Calculated properties

Sn2STe (space group #166) by PW91 => calculated band gap 0.0 eV
K2MgCl4(100) surface (space group #139), 12.3 Å film by HSE06@PBE => calculated band gap 5.8 eV
GeSiO4 (space group #20) by HSE06@PBE => calculated band gap 6.1 eV
BiSbSe3, ultrathin sheet by DFT-PBE => calculated band gap 0.6 eV
HgZnS2(11-20) surface (space group #156), 8.0 Å film by HSE06@PBE => calculated band gap 2.4 eV
ZnO(10-10) surface, 5.6 Å film by HSE06@PBE => calculated band gap 3.0 eV; vs measured: bulk ZnO (adamantine, P63mc): band gap 3.3 eV (300 K)
WMo3(0001) surface (space group #166), 5.5 Å film by DFT (LDA) => calculated band gap 0.0 eV
cubic SrF2 (space group #225) by DFT-HSE06 => calculated band gap 9.1 eV
Bi2Te3 (space group #166), ultrathin sheet, 3 layers by LDA (VWN) => calculated band gap 0.4 eV; vs measured: Bi2Te3 (R-3m): band gap 0.1 eV (film, 2 layers, Scanning tunnelling spectroscopy)
TiNbRu2, slab cut parallel to the (110) plane, about 9 Å thick by DFT-PBEsol => calculated band gap 0.0 eV
antifluorite K2Se(111) surface, 12.9 Å film by HSE06@PBE => calculated band gap 2.9 eV
InN by DFT-HSE06 => calculated band gap 0.7 eV; vs measured: band gap 0.7 eV (300 K, direct)
Sc2O3, slab cut parallel to the (0001) plane, about 7 Å thick, with S for the outermost O by DFT-PBEsol => calculated band gap 0.0 eV
Ni2GeSi(010) surface (space group #26), 16.9 Å film by DFT-r2SCAN => calculated band gap 0.0 eV
CuPt-ordered GaAlAs2 (space group R3m), (11-20) surface, 4.0 Å film by HSE06@PBE => calculated band gap 2.4 eV
marcasite-type RuTe2(100) surface, 10.7 Å film by DFT-PBE => calculated band gap 0.0 eV; vs measured: bulk RuTe2 (phase not stated): band gap 0.25 eV
beta-Si3N4(0001) surface, 5.9 Å film by HSE06@PBE => calculated band gap 3.7 eV; vs measured: bulk Si3N4 (c (cubic), Fd-3m): band gap 4.8 eV
SnGeTe2 (space group #8) by DFT (LDA) => calculated band gap 0.2 eV
AlPO4 (space group I-4) by PBE+D3(BJ) => calculated band gap 5.7 eV; vs measured: AlPO4 (phase not stated): optical gap 8.1 eV
CrPtTe2 (space group P-3m1), (11-20) surface, 8.4 Å film by HSEsol => calculated band gap 0.0 eV
Mg6S3Te2Se (space group P31m), (10-10) surface, 12.8 Å film by HSE06@PBE => calculated band gap 3.3 eV
KTlO (space group C2/m) by r2SCAN0 => calculated band gap 2.8 eV
β-TaNO(010) surface (space group #14), 7.6 Å film by HSE06@PBE => calculated band gap 1.8 eV; vs measured: bulk TaNO (P21/c): band gap 2.5 eV (approximate value)
CdZnSe2 (space group R3m) by HSE03 => calculated band gap 1.6 eV; vs measured: CdZnSe2 (alloy, F-43m): band gap 2.1 eV (experimental value quoted from Adachi's 2009 compilation)
In3Al2P2As3 (space group #8) by PBE0 => calculated band gap 2.0 eV
LiAlO2 (space group #92) by PBEsol+D3 => calculated band gap 4.6 eV
AlCu3, slab cut parallel to the (111) plane, about 8 Å thick, with Fe for the outermost Al by DFT-PBE => calculated band gap 0.0 eV
GaAs(110) surface, 10.2 Å film by HSE06@PBE => calculated band gap 1.4 eV; vs measured: bulk GaAs (F-43m): band gap 1.43 eV (bulk)
SiGe2N4(010) surface (space group #11), 4.5 Å film by DFT (LDA) => calculated band gap 0.6 eV
HInO2 (space group Pmn21), (100) surface, 4.9 Å film by DFT-PBE => calculated band gap 1.6 eV; vs measured: HInO2 (Pmn21): optical gap 3.7 eV (at an unstated temperature, by diffuse reflectance, on a powder)
Ca3MgF8 (space group #221) by PBE0@PBE => calculated band gap 9.4 eV
HfZrS4 (space group #12), ultrathin sheet, 2 layers by HSE06@PBE => calculated band gap 2.0 eV